Computed values

Al2MgO4 spinel by DFT (PBEsol) → minimum optical phonon frequency ω_min at the Γ point (imaginary modes negative) 254.2 cm^-1, one-third of the trace of the high-frequency dielectric tensor 3.116, n_∞ (orientational average) 1.765, extraordinary minus ordinary refractive index 0.000 [lab value: electronic permittivity 2.77 (300 K, infrared reflectance), refractive index 1.72 (mean index)]
Ga6Se5S (space group P3m1), +1.6% uniaxial strain parallel to [1-100] by r2SCAN+D3(BJ) → minimum optical phonon frequency ω_min at the Γ point (imaginary modes negative) 15.32 cm^-1
MgSiPAs (space group Cc) by DD-r2SCANH → theoretical band gap 2.09 eV
Ga2Ti4VTa (space group I4/mmm), (001) in-plane biaxial strain of +1% by DFT (PBEsol) (remark: without LO-TO splitting) → maximum zone-center phonon frequency (no LO-TO splitting) 277 cm^-1